r²SCAN+rVV10 gives ZrCs2F6 (P-3m1, #164) a computed band gap of 7.67 eV.

DFT-r2SCAN predicts that Zn2CuCa2P3 (P6_3/mmc, #194) has a volume of 18.7 Å³ per atom. When it is measured, the volume is 19.04 Å³/atom (diffraction).